HSE06 hybrid DFT gives Cs2InCl5 [P4/mmm, no. 123] a CBM effective mass of 0.62 m₀.
r2SCAN meta-GGA predicts that PbSn2Mg2Te5 [I4mm, no. 107] (+2% strain applied along the [110] axis) has an elastic strain energy of 3.673 meV atom⁻¹ and a uniaxial stress σ (positive in tension) of 1.850 GPa.
rev-vdW-DF2 predicts that BaCoNi3O8 [R-3m, no. 166] has a magnetization M of 0.07 Bohr magnetons per atom.
MS1 predicts that MoCoCu2 [P4/mmm, no. 123] (fixed MoCoNi2 cell) has a N(E) within ~0.2 eV of E_F of 1.077 states/eV per atom, a Fermi-surface average of v_F of 2.230 10⁵ m/s, a spin polarization near the Fermi level of 28.23 % and a largest atomic spin magnetic moment of 1.852 μ_B.
DFT (PBEsol) predicts that Mn4Fe5Si3 [Imm2] has a magnetization M of 0.64 Bohr magnetons per atom.
PET-OMat-S (machine-learned potential) predicts that TiFeSi2 [Fm-3m, no. 225] (remark: doubtful: the cell is unstable against strain in DFT) has a C11 of 125.4 GPa, a C12 of 155.2 GPa and a C44 of -82.77 GPa.
DFT (PBEsol) gives Cd2Mn2SSe3 [P1] a mean atomic volume of 24.8 Å³/atom.
Experimentally, C18H12N4 (P-1) at ambient pressure has a volume of 11.19 Å³/atom (295 K, diffraction). PET-OMAD-S+D3(BJ) (machine-learned potential) predicts that C18H12N4 [P-1, no. 2] (external pressure of 0.5 GPa) has a mean atomic volume of 9.8 Å³/atom.
PBEsol+U gives LaMoO4 [I41/amd, no. 141] a largest atomic spin magnetic moment of 0.669 μ_B.
MS2 predicts that YScInN3 [Imm2, no. 44] (+0.75% strain applied along the [001] axis) has an elastic strain energy of 0.563 meV atom⁻¹ and a uniaxial stress σ (positive in tension) of 2.240 GPa.
BEEF-vdW predicts that HfTa2AlC3 [R3m] (remark: doubtful: it includes the strain energy of another functional's geometry) has a formation energy of -0.47 eV atom⁻¹.
r2SCAN meta-GGA predicts that V3Mn2ReCo3Pt3 [P-1, no. 2] (under biaxial strain of +1.5% in the (100) plane, other dimensions fixed) (remark: doubtful) has a magnetization M of 0.61 Bohr magnetons per atom.
DFT (PBEsol) predicts that CrFe5Al2 [I4/mmm, no. 139] has a magnetization M of 0.50 Bohr magnetons per atom.
DFT (PBEsol) predicts that Fe6Pt3PdNi2 [P4/mmm, no. 123] has a N(E) within ~0.4 eV of E_F of 0.808 states/eV per atom, a spin polarization near the Fermi level of -44.16 %, a Hill-averaged shear modulus G_H of 108.8 GPa, an isotropic Young's modulus in the Voigt–Reuss–Hill (VRH) scheme of 280.3 GPa, a C11 of 426.0 GPa and a C12 of 81.81 GPa.
r2SCAN+D4 gives C8H5ClP4 [P-1, no. 2] a m_h* (harmonic average over directions) of 2.029 m₀.
r2SCAN meta-GGA predicts that Pb2RuTaO6 [P4/mmm, no. 123] (biaxially strained by +2% in the (110) plane) has an a of 4.025 Å, a c-axis length of 8.182 Å, a crystal density of 9.932 g/cm^3, a mean nearest-neighbour (NN) spacing of 2.140 Å, a shortest Pb nearest-neighbour distance of 2.683 Å and a largest Pb–ligand distance in the first coordination shell of 3.069 Å.
r2SCAN+rVV10 gives W2TiO6 [P-6m2] a crystal density of 8.150 g/cm^3, a mean nearest-neighbour (NN) spacing of 2.017 Å, an a of 2.825 Å, a c-axis length of 15.08 Å and a mean distance between the oxygen site and the 3 closest atoms of 2.017 Å.
vdW-DF-cx predicts that C6H12 [P21/c, no. 14] (external pressure of 2 GPa) (remark: doubtful) has a m_h* (harmonic average over directions) of 2.173 m₀.
GAM predicts that Ru4Co5 [I4/mmm, no. 139] has a N(E) within ~0.2 eV of E_F of 1.422 states/eV per atom, a spin polarization near the Fermi level of -29.75 % and a largest atomic spin magnetic moment of 1.904 μ_B.
PET-OMat-S (machine-learned potential) gives Ba3Fe2PbO9 [P-3m1, no. 164] a lowest optical phonon frequency at Γ (imaginary shown as negative) of 94.39 cm^-1.
HSE06 hybrid DFT gives Na4CdAs2 [R-3m, no. 166] a CBM effective mass of 0.17 m₀.
HSE06 hybrid DFT gives V7Ga2O6 [C2/m, no. 12] (remark: doubtful: a missing or small moment may come from starting with too little spin, or none) a N(E) within ~0.4 eV of E_F of 0.363 states/eV per atom.
r2SCAN meta-GGA gives PdCo3Au3In5 [P3m1] a N(E) within ~0.4 eV of E_F of 0.473 states/eV per atom, a spin polarization near the Fermi level of -24.92 % and a largest atomic spin magnetic moment of 1.735 μ_B.
SevenNet-0 (machine-learned potential) predicts that BaSrGe4 [P2/m, no. 10] (remark: without LO-TO splitting) has a maximum zone-center phonon frequency (no LO-TO splitting) of 171 cm^-1.
HSE06 hybrid DFT gives LiZnCdGaSe4 [I-4, no. 82] (biaxially strained by +0.75% in the (110) plane) a calculated energy gap of 2.48 eV.
HSE12s predicts that TaNbCo4 [P-3m1, no. 164] (P-3m1 ordering, 38% unlike pairs) has a calculated energy gap of 0.00 eV.
DFT (PBEsol) predicts that Mg4RuCu3 [P4/mmm, no. 123] has a mean atomic volume of 15.0 Å³/atom.
r2SCAN meta-GGA predicts that Fe2In [P-3m1] has a crystal density of 8.532 g/cm^3, a mean nearest-neighbour (NN) spacing of 2.600 Å, an a of 4.301 Å, a c-axis length of 2.751 Å and a mean distance between the indium site and the 14 closest atoms of 2.835 Å.
r2SCAN meta-GGA gives Cu6NbVTe8 [P-4m2, no. 115] a CBM effective mass of 1.28 m₀.
rev-vdW-DF2 gives auric chloride [P21/c, no. 14] (biaxially strained by +2% in the (001) plane) a CBM effective mass of 1.79 m₀.
PET-OMat-S (machine-learned potential) gives Pb4SnS2Se3 [R-3m] a Hill-averaged shear modulus G_H of 23.89 GPa, an isotropic Young's modulus in the Voigt–Reuss–Hill (VRH) scheme of 61.43 GPa, a C11 of 78.08 GPa, a C12 of 26.43 GPa, a C13 of 38.65 GPa and a C33 of 66.11 GPa.
HSE06+D3 predicts that delta-gallium monoselenide (+2.4% strain applied along the [1-100] axis) has a mean ε_trans of -0.557 %.